CuAuI2 [P-4m2] by PET-OMAD-S+D3(BJ) (machine-learned potential) -> V/N 28 Å³ per atom
Bi2O2Se [I4/mmm], +1.5% uniaxial strain along [001] by TM -> V/N 19 Å³ per atom; vs measured: unstrained Bi2O2Se (I4/mmm): volume = 18.49 Å³/atom (diffraction)
monoclinic V2Au [C2/m, #12] by WC -> V/N 14 Å³ per atom
tetragonal ordered Ga0.8Al0.2N [I-4m2, #119], at 4 GPa by GFN1-xTB (tight binding) -> V/N 12 Å³ per atom
MnCo2Sn3 [Cmmm], -1% biaxial strain in the (100) plane by HSE06 (remark: doubtful: it relaxed to a cell whose proportions differ from the given one's by over 8%) -> V/N 19 Å³ per atom
tetragonal Au2InBS4 [I-4, #82] by r²SCAN -> V/N 20 Å³ per atom
trigonal W3MoS3Se5 [P3m1, #156], at 4.5 GPa by rVV10 -> V/N 19 Å³ per atom
tetragonal K4Li4SeSTe2 [I4mm, #107] by HSEsol+SOC -> V/N 26 Å³ per atom
tetragonal LaFe2C2 [I4/mmm, #139], +4.5% biaxial strain in the (001) plane by MACE-MPA-0 (machine-learned potential) -> V/N 13 Å³ per atom
cubic MgPd2Sn [Fm-3m, #225] by PET-MAD-S 1.6 (machine-learned potential) -> V/N 17 Å³ per atom
tetragonal BaRh2GeP [I4mm, #107] by HSE06 -> V/N 21 Å³ per atom
orthorhombic In4AlAs3Sb2 [Imm2, #44] by PBEsol -> V/N 30 Å³ per atom
trigonal Sn2Ge7Si3 [P3m1, #156] by PBEsol -> V/N 24 Å³ per atom
pyrochlore Lu2Ti2O7 by r2SCAN+D3(BJ)-ATM -> V/N 11 Å³ per atom
rhombohedral SrLa2ZrO6 [R3, #146] by optB86b-vdW -> V/N 16 Å³ per atom
orthorhombic SnSi4C2Ge3 [Imm2, #44] by HISS -> V/N 17 Å³ per atom
TaS [P63/mmc] by PET-OMat-S (machine-learned potential) -> V/N 15 Å³ per atom
triclinic ScInTeS5 [P1, #1] by HSE06 -> V/N 29 Å³ per atom
trigonal HfMoTiN3 [P-3m1, #164] by r2SCAN+D3(BJ) -> V/N 10 Å³ per atom
NiAs-type ScTe [P63/mmc, #194], +3% uniaxial strain along [11-20] by PET-MAD-S 1.6 (machine-learned potential) -> V/N 26 Å³ per atom
RhPdO2 [R-3m], -3% uniaxial strain along [11-20] by PBEsol -> V/N 12 Å³ per atom
AuCu5In2 [I4/mmm] by r²SCAN -> V/N 15 Å³ per atom
trigonal Hf2TiSSe5 [P3m1, #156] by rVV10 -> V/N 24 Å³ per atom
Pt3Au6ZnHg2 [Cmm2], +2% biaxial strain in the (100) plane by PBEsol -> V/N 17 Å³ per atom
monoclinic Sc6Bi2SbS3 [C2/m, #12] by r²SCAN -> V/N 22 Å³ per atom
cubic NiCu [Pm-3m, #221] by PBEsol -> V/N 11 Å³ per atom
A15 Nb3Au, +1.5% biaxial strain in the (111) plane by HISS -> V/N 18 Å³ per atom; vs measured: unstrained Nb3Au (Pm-3n): volume = 17.56 Å³/atom (diffraction)
tetragonal Co6CuRuAl4 [I4mm, #107] by r²SCAN (remark: doubtful: it relaxed to a cell whose proportions differ from the given one's by over 8%) -> V/N 12 Å³ per atom
PbGe2F6 [C2/m] by LDA -> V/N 16 Å³ per atom
tetragonal Ga6P2As3Sb [P-4m2, #115], +3% biaxial strain in the (001) plane by HSE06 -> V/N 24 Å³ per atom
monoclinic InGa2PSb2 [Cm, #8] by PET-OMat-S (machine-learned potential) -> V/N 29 Å³ per atom
SnSi4C [Cm] by r²SCAN -> V/N 19 Å³ per atom